DFT results

CrHf2 (C2/m)
functional: HSE12s
density of states N(E) averaged over approximately E_F ± 0.2 eV: 0.534 states/eV per atom

Cd3Ga2Sr (P6/mmm)
functional: r2SCAN meta-GGA
density of states N(E) averaged over approximately E_F ± 0.2 eV: 0.318 states/eV per atom

AlFe4Hf (F-43m), spins up-up-down-down
functional: PBEsol+SOC
density of states N(E) averaged over approximately E_F ± 0.2 eV: 1.606 states/eV per atom
largest single-site spin moment (m_max): 0.840 Bohr magnetons
max. abs. orbital moment on a single atom: 0.036 Bohr magnetons
energy relative to the FM-initialized state: 136.7 meV per Fe atom

Al4V2Y (I4/mmm), on the lattice of YTi2Al4
functional: GGA-PBEsol
density of states N(E) averaged over approximately E_F ± 0.2 eV: 0.646 states/eV per atom

Pt8Sn (I4/mmm), +1.6% biaxial strain in the (110) plane
functional: GGA-PBEsol
density of states N(E) averaged over approximately E_F ± 0.2 eV: 1.009 states/eV per atom
energy difference ΔE with respect to the unstrained lattice: 4.971 meV atom⁻¹
mean in-plane stress σ_∥ (positive = tensile): 2.909 GPa

BiO6Ru2 (P-31m), +2% biaxial strain in the (0001) plane
functional: OFR2
remark: doubtful: the average over energy may be far from the value at the Fermi level itself, and can even change the other way
density of states N(E) averaged over approximately E_F ± 0.2 eV: 0.764 states/eV per atom

TaNbMo2 (Pmmm), -1% biaxial strain in the (010) plane
functional: HSE06 hybrid DFT
density of states N(E) averaged over approximately E_F ± 0.2 eV: 0.602 states/eV per atom
⟨v_F⟩: 7.277 10⁵ m/s
energy difference ΔE with respect to the unstrained lattice: 2.634 meV atom⁻¹
mean in-plane stress σ_∥ (positive = tensile): -2.947 GPa

LaMg5 (F-43m)
functional: GGA-PBEsol
density of states N(E) averaged over approximately E_F ± 0.2 eV: 0.569 states/eV per atom
modulus of rigidity (Hill average): 15.89 GPa
Young's modulus E in the Hill approximation: 41.64 GPa
C11: 47.52 GPa
C12: 31.15 GPa
C44: 24.73 GPa

InLa2Ni4Si3 (P-4m2)
functional: DFT-LDA
density of states N(E) averaged over approximately E_F ± 0.2 eV: 0.705 states/eV per atom

CdNi5 (Cmmm)
functional: HSE06 hybrid DFT
density of states N(E) averaged over approximately E_F ± 0.2 eV: 0.349 states/eV per atom
DOS spin polarization near E_F: -33.29 %
largest single-site spin moment (m_max): 0.935 Bohr magnetons

NbRu3 (I4/mmm)
functional: optB88-vdW
density of states N(E) averaged over approximately E_F ± 0.2 eV: 1.095 states/eV per atom
⟨v_F⟩: 4.335 10⁵ m/s

AgCa4O5 (I4/m)
functional: r²SCAN+D3(BJ)
density of states N(E) averaged over approximately E_F ± 0.2 eV: 0.485 states/eV per atom

Cu3La2Sn4Zn (P-4m2), +1.5% biaxial strain in the (001) plane, other dimensions held
functional: GGA-PBEsol
density of states N(E) averaged over approximately E_F ± 0.2 eV: 0.284 states/eV per atom
energy difference ΔE with respect to the unstrained lattice: 4.917 meV atom⁻¹
mean in-plane stress σ_∥ (positive = tensile): 2.544 GPa

CoIr2Zr4 (R-3m)
functional: GGA-PBEsol
density of states N(E) averaged over approximately E_F ± 0.2 eV: 0.718 states/eV per atom
DOS spin polarization near E_F: 20.51 %
largest single-site spin moment (m_max): 0.906 Bohr magnetons

AsCoNi (P-62m)
functional: DFT-LDA
density of states N(E) averaged over approximately E_F ± 0.2 eV: 0.767 states/eV per atom

omega-phase titanium, -0.5% uniaxial strain along [0001]
functional: WC
remark: doubtful: the average over energy may be far from the value at the Fermi level itself, and can even change the other way
density of states N(E) averaged over approximately E_F ± 0.2 eV: 1.017 states/eV per atom

Ga8LaSr (C2/m), +1.5% biaxial strain in the (001) plane, other dimensions held
functional: GGA-PBEsol
density of states N(E) averaged over approximately E_F ± 0.2 eV: 0.328 states/eV per atom
energy difference ΔE with respect to the unstrained lattice: 4.126 meV atom⁻¹
mean in-plane stress σ_∥ (positive = tensile): 2.065 GPa

MnCo2Ge (Fm-3m)
functional: DFT-LDA
density of states N(E) averaged over approximately E_F ± 0.2 eV: 0.349 states/eV per atom
⟨v_F⟩: 4.670 10⁵ m/s
DOS spin polarization near E_F: 84.48 %
largest single-site spin moment (m_max): 2.876 Bohr magnetons
expt.: ordered moment = 3.25 μB (for Mn, XMCD)

Ti6Si2BC (C2/m)
functional: TM
density of states N(E) averaged over approximately E_F ± 0.2 eV: 0.655 states/eV per atom

Zr4Ni (I4/mmm)
functional: DFT-LDA
density of states N(E) averaged over approximately E_F ± 0.2 eV: 1.103 states/eV per atom

PbPd2Sc2 (P4/mbm), +3% biaxial strain in the (110) plane
functional: HSE03
density of states N(E) averaged over approximately E_F ± 0.2 eV: 0.490 states/eV per atom
mean in-plane stress σ_∥ (positive = tensile): 3.534 GPa

Al3Co2W3 (P-62m), +2.4% biaxial strain in the (11-20) plane, other dimensions held
functional: r2SCAN meta-GGA
density of states N(E) averaged over approximately E_F ± 0.2 eV: 0.647 states/eV per atom
energy difference ΔE with respect to the unstrained lattice: 24.24 meV atom⁻¹
mean in-plane stress σ_∥ (positive = tensile): 10.74 GPa

Al4InRu5 (P4/mmm)
functional: GGA-PBEsol
density of states N(E) averaged over approximately E_F ± 0.2 eV: 0.859 states/eV per atom
modulus of rigidity (Hill average): 104.9 GPa
Young's modulus E in the Hill approximation: 270.1 GPa
C11: 316.7 GPa
C12: 154.2 GPa
C13: 162.5 GPa

HfNTa2 (Cmc2_1)
functional: OFR2
density of states N(E) averaged over approximately E_F ± 0.2 eV: 0.564 states/eV per atom